Ag<sub>3</sub>LiMg (space group P2<sub>1</sub>/m) by r²SCAN -> volume per atom 17.1 Å³/atom
Bi16FeSn15O56 (space group C2/m) by GGA-PBEsol -> volume per atom 13.6 Å³/atom
ClK<sub>3</sub>O (space group Pnma) by r2SCAN+rVV10 -> volume per atom 26.1 Å³/atom
Al<sub>7</sub>Ba<sub>2</sub>Si (space group P4mm) by r²SCAN -> volume per atom 23.1 Å³/atom
Ag<sub>2</sub>CuS<sub>4</sub>Sb (space group Pmn2<sub>1</sub>) by HSE -> volume per atom 22.8 Å³/atom
Pr2BiTe (space group I41/amd) by r2SCAN+rVV10 -> volume per atom 33.6 Å³/atom
InNTiZr (space group P6<sub>3</sub>mc) by HSE -> volume per atom 15.7 Å³/atom
BaCaZn (space group Cmcm) by r2SCAN+rVV10 -> volume per atom 38.1 Å³/atom
CuPt<sub>2</sub>Tm (space group P4/mmm) by r²SCAN -> volume per atom 16.1 Å³/atom
PtRu<sub>63</sub> (space group Fmm2) by r²SCAN -> volume per atom 13.5 Å³/atom
AsInTe<sub>3</sub> (space group Pnma) by r2SCAN+rVV10 -> volume per atom 31.5 Å³/atom
HfTiTa2B4 (space group Pmm2) by r²SCAN -> volume per atom 11.5 Å³/atom
Ti15MnSi16 (space group Cm) by DFT-LDA -> volume per atom 14.0 Å³/atom
Rb<sub>2</sub>TeO<sub>3</sub> (rubidium tellurite) (space group C2/m) by HSE -> volume per atom 24.1 Å³/atom [measured: volume = 22.73 Å³/atom (diffraction)]
6H-strontium manganite by r2SCAN+U -> volume per atom 11.4 Å³/atom
Fe4GeAs3 (space group Pm) by r²SCAN -> volume per atom 13.9 Å³/atom